In5AlN4As2 [Cm], Si substituting for In (next to 4 N), 1 in 15 by GGA-PBEsol => a 6.380 angstrom, unit-cell parameter b 11.21 angstrom, lattice parameter c 6.358 angstrom, average bond length at the dopant site (4 nearest neighbors) 1.857 angstrom, volume change per atom -2.391 %
Zn5S3Se2 [Cm], Cl substituting for S (site 2 of 3), 1 in 9 by GGA-PBEsol => a 6.754 angstrom, unit-cell parameter b 3.899 angstrom, lattice parameter c 16.07 angstrom, average bond length at the dopant site (4 nearest neighbors) 2.559 angstrom, volume change per atom 2.542 %
Fe3 Ni1 P2 [Pmn2_1] by GGA-PBEsol => a 3.504 angstrom, unit-cell parameter b 5.558 angstrom, lattice parameter c 6.516 angstrom, crystal density 7.541 g/cm³, mean distance to the closest neighbouring atom 2.171 angstrom, shortest interatomic distance d_min 2.137 angstrom
CrNiAs [P-62m], Si substituting for As (next to 3 Cr and 6 Ni), 1 in 9 by GGA-PBE => a 6.174 angstrom, lattice parameter c 3.625 angstrom, average bond length at the dopant site (9 nearest neighbors) 2.393 angstrom, volume change per atom -1.297 %
Si1 Ti1 [Cmmm] by r²SCAN => a 3.651 angstrom, unit-cell parameter b 4.144 angstrom, lattice parameter c 3.809 angstrom
NbTi7Si8 [Pmmm], Zr substituting for Ti (site 2 of 5), 1 in 14 by GGA-PBE => a 4.331 angstrom, unit-cell parameter b 7.288 angstrom, lattice parameter c 7.607 angstrom, average bond length at the dopant site (12 nearest neighbors) 2.853 angstrom, volume change per atom 1.664 %
ordered InP0.5As0.5 [R3m], In-site Cd (Cd(In)) (next to 3 As and 1 P), +3% biaxial strain in the (0001) plane (cubic {111}), 1 in 14 substituted by GGA-PBE => a 4.412 angstrom, lattice parameter c 20.75 angstrom, average bond length at the dopant site (4 nearest neighbors) 2.666 angstrom, volume change per atom 0.185 %
C5 Mo1 Zr4 [R-3m], Zr-site Ta (Ta(Zr)) (site 1 of 2), sublattice concentration 1/12 by GGA-PBE => a 3.271 angstrom, lattice parameter c 39.98 angstrom, average bond length at the dopant site (6 nearest neighbors) 2.262 angstrom, volume change per atom -0.806 %
Ca2 Cl1 N1 [P-3m1], N-site C (C(N)), sublattice concentration 1/9 by GGA-PBE => a 3.644 angstrom, lattice parameter c 6.875 angstrom, average bond length at the dopant site (6 nearest neighbors) 2.517 angstrom, volume change per atom 1.243 %
As1 Ga1 In1 P1 [Cm] by GGA-PBEsol => a 7.045 angstrom, unit-cell parameter b 4.068 angstrom, lattice parameter c 7.110 angstrom, crystal density 5.014 g/cm³, mean distance to the closest neighbouring atom 2.469 angstrom, mean Ga–neighbor distance (4 nearest neighbors) 2.448 angstrom
WVS2Se2 [P3m1], P substituting for S (next to 3 V), 25% P by r2SCAN+D3(BJ) => a 3.247 angstrom, lattice parameter c 12.49 angstrom, average bond length at the dopant site (3 nearest neighbors) 2.309 angstrom, volume change per atom 0.107 %
ordered Ge0.25Si0.75O2 [C2], Si-site Al (Al(Si)) (site 1 of 2), sublattice concentration 1/6 by r²SCAN => a 7.180 angstrom, unit-cell parameter b 7.173 angstrom, lattice parameter c 6.947 angstrom, average bond length at the dopant site (4 nearest neighbors) 1.732 angstrom, volume change per atom 3.796 %
zircon-type CeSiO4 by GGA-PBE => a 7.054 angstrom, lattice parameter c 6.277 angstrom, crystal density 4.937 g/cm³, mean distance to the closest neighbouring atom 1.761 angstrom, mean Si–neighbor distance (4 nearest neighbors) 1.649 angstrom; vs experimental value: a = 6.956, c = 6.195 Å (diffraction)
Al2 As4 Ga3 Sb1 [Imm2] by GGA-PBE => a 4.131 angstrom, unit-cell parameter b 4.134 angstrom, lattice parameter c 29.10 angstrom, crystal density 4.574 g/cm³, mean distance to the closest neighbouring atom 2.513 angstrom, shortest interatomic distance d_min 2.493 angstrom
Ba2 Nb1 O6 Zr1 [P4/mmm], O-site N (N(O)) (next to 2 Nb), sublattice concentration 1/24 by GGA-PBE => a 4.180 angstrom, lattice parameter c 8.338 angstrom, average bond length at the dopant site (2 nearest neighbors) 2.002 angstrom, volume change per atom 0.096 %
ordered CaSe0.5Te0.5 [R-3m], Se-site Cl (Cl(Se)), sublattice concentration 1/7 by GGA-PBE => a 4.361 angstrom, lattice parameter c 21.38 angstrom, average bond length at the dopant site (6 nearest neighbors) 3.129 angstrom, volume change per atom -0.644 %
Li1 Pd2 Sn1 [Fm-3m] by GGA-PBE => a 6.351 angstrom; vs experimental value: a = 6.264 Å (diffraction)
1T-TiSe2, Se-site S (S(Se)), sublattice concentration 1/18 by r2SCAN+D3(BJ) => a 3.526 angstrom, lattice parameter c 6.039 angstrom, average bond length at the dopant site (3 nearest neighbors) 2.412 angstrom, volume change per atom -0.594 %
Co1 Ni1 Pd1 [P3m1] by GGA-PBE => a 2.632 angstrom, lattice parameter c 6.295 angstrom, crystal density 9.849 g/cm³, mean distance to the closest neighbouring atom 2.508 angstrom, shortest interatomic distance d_min 2.446 angstrom
C14 MgZn2, Mg-site Pb (Pb(Mg)), sublattice concentration 1/12 by GGA-PBEsol => a 5.155 angstrom, lattice parameter c 8.442 angstrom, average bond length at the dopant site (16 nearest neighbors) 3.115 angstrom, volume change per atom 1.987 %
Mn1 O3 V1 [R32] by GGA-PBEsol => a 5.059 angstrom, lattice parameter c 13.56 angstrom, crystal density 5.103 g/cm³, mean distance to the closest neighbouring atom 1.960 angstrom, mean Mn–neighbor distance (6 nearest neighbors) 2.069 angstrom
ordered KCl0.5Br0.5 [R-3m] by DFT-LDA => a 4.402 angstrom, lattice parameter c 21.62 angstrom
monoclinic MoTe2, Mo-site In (In(Mo)) (site 1 of 2), 25% In doping by PBE+D3(BJ) => a 6.359 angstrom, unit-cell parameter b 3.487 angstrom, lattice parameter c 13.65 angstrom, average bond length at the dopant site (8 nearest neighbors) 3.014 angstrom, volume change per atom 4.011 %
Al1 As1 Ga1 Sb1 [Pmm2], Sb-site Sn (Sn(Sb)), -3% biaxial strain in the (001) plane ({001} in the parent tetragonal cell), 1/8 doping by GGA-PBE => a 4.103 angstrom, unit-cell parameter b 4.110 angstrom, lattice parameter c 6.173 angstrom, average bond length at the dopant site (4 nearest neighbors) 2.618 angstrom, volume change per atom 0.471 %
CeMo2CSi2 [Cmmm], under +1% of biaxial strain in the (110) plane (on the ordered crystal's own axes) by GGA-PBEsol => a 5.869 angstrom, unit-cell parameter b 5.974 angstrom, lattice parameter c 5.351 angstrom
Ir7 Sc4 Si6 [Im-3m], Sc-site Mg (Mg(Sc)), sublattice concentration 1/8 by r²SCAN => a 8.015 angstrom, average bond length at the dopant site (12 nearest neighbors) 2.847 angstrom, volume change per atom -0.313 %
S6 Ta1 Te2 W3 [P3m1], Te-site I (I(Te)) (9-fold site), sublattice concentration 1/6 by r2SCAN+D3(BJ) => a 3.286 angstrom, lattice parameter c 25.66 angstrom, average bond length at the dopant site (9 nearest neighbors) 3.124 angstrom, volume change per atom 0.573 %
Fe1 O6 Ru1 Sr2 [Fm-3m], O-site N (N(O)), 8.33% N doping by GGA-PBE (remark: not the ground state; doubtful) => a 7.879 angstrom, average bond length at the dopant site (2 nearest neighbors) 1.797 angstrom, volume change per atom -0.351 %
LaAuSb2 [P4/nmm] by DFT-LDA => a 4.394 angstrom, lattice parameter c 10.28 angstrom; vs experimental value: a = 4.434, c = 10.472 Å (tetragonal ZrCuSi2 type, powder XRD)
Nb1 S2 Se2 W1 [P-6m2], Nb-site Ta (Ta(Nb)), sublattice concentration 1/4 by PBE+D3(BJ) => a 3.277 angstrom, lattice parameter c 12.41 angstrom, average bond length at the dopant site (6 nearest neighbors) 2.565 angstrom, volume change per atom 0.119 %
Ag1 Co1 [P-6m2] by GGA-PBE => a 2.714 angstrom, lattice parameter c 4.587 angstrom, crystal density 9.466 g/cm³, mean distance to the closest neighbouring atom 2.714 angstrom, shortest interatomic distance d_min 2.714 angstrom
ordered Mg0.75Zn0.25Se [Cmmm] by GGA-PBEsol => a 7.646 angstrom, unit-cell parameter b 10.84 angstrom, lattice parameter c 3.817 angstrom